Simulation summary

Crystal & Space group & Method & B$_0$ [GPa] & expt. \\
\hline
Li$_2$Te·2H$_2$O & Cmmm, orthorhombic & r2SCAN+rVV10 & 26 & - \\
KLi8Ba15Sc8Si16 & P1 & r2SCAN+rVV10 & 37 & - \\
Fe$_9$Zn & P4/mmm, tetragonal & r2SCAN & 163 & - \\
Ca$_4$La$_4$IrPd$_{31}$Al$_8$ & Pmmm, orthorhombic & r2SCAN & 124 & - \\
Sr$_3$Ga$_2$As$_2$S$_2$ & R$\bar{3}$m, rhombohedral & r2SCAN & 55 & - \\
Mn$_2$HfO$_6$ & P$\bar{3}$1m, trigonal & r2SCAN & 241 & - \\
barium diselenide & C2/c, monoclinic & r2SCAN+rVV10 & 35 & - \\
Ra$_4$Nb$_6$O$_{13}$ & I4/mmm, tetragonal & PBEsol & 152 & - \\
Zr$_3$Ni & I$\bar{4}$2m, tetragonal & r2SCAN & 109 & - \\
Ni3Ga2Al & Cmmm & PBEsol & 176 & - \\
SrLaPt6P2 & P-4m2 & r2SCAN & 144 & - \\
CoNi$_4$Cu$_{11}$ & R$\bar{3}$m, rhombohedral & r2SCAN & 180 & - \\
RbLi2Sc3O6 & No. 160 & r2SCAN+rVV10 & 116 & - \\
Mg$_3$(SO$_4$)$_2$(SeO$_4$) & I4$_1$/amd, tetragonal & r2SCAN & 98 & - \\
Zr$_5$ZnGe$_3$ & P6$_3$/mcm, hexagonal & r2SCAN & 129 & - \\
LiNiCuZnSb$_2$ & I2$_1$2$_1$2$_1$, orthorhombic & r2SCAN+rVV10 & 78 & - \\
Ni3TeO6 & R3 & r2SCAN+U & 182 & - \\
Ag$_2$Hg$_2$SiSe$_3$S$_2$ & P1, triclinic & r2SCAN & 44 & - \\
D019 yttrium trialuminide & - & r2SCAN & 74 & - \\
KYCdSeS$_2$ & R3m, rhombohedral & r2SCAN+rVV10 & 48 & - \\
AgVWO6 & P-1 & r2SCAN & 79 & - \\
alpha-stannous sulfide & - & r2SCAN+rVV10 & 32 & bulk modulus 38.68 GPa (polycrystal, 97% dense, ultrasonic speeds) \\
TaRu & P4/mmm, tetragonal & r2SCAN & 270 & - \\
W$_2$TeSe$_2$S & P3m1, trigonal & r2SCAN+rVV10 & 52 & - \\
Ni8GaAl & P63/mmc & r2SCAN & 205 & - \\
KAlSi & P6$_3$/mmc, hexagonal & r2SCAN & 36 & - \\
NaBiTe$_2$ & Fd$\bar{3}$m, cubic & r2SCAN & 31 & - \\
CsY6Si8 & Immm & r2SCAN & 57 & - \\
Tb$_5$Mg$_{24}$ & I$\bar{4}$3m, cubic & r2SCAN & 41 & - \\
KPt$_4$CdB$_2$ & I$\bar{4}$2m, tetragonal & r2SCAN & 103 & - \\
BeV$_2$O$_6$ & C2, monoclinic & r2SCAN & 19 & - \\
MgRh2Ga & P63/mmc & r2SCAN & 142 & - \\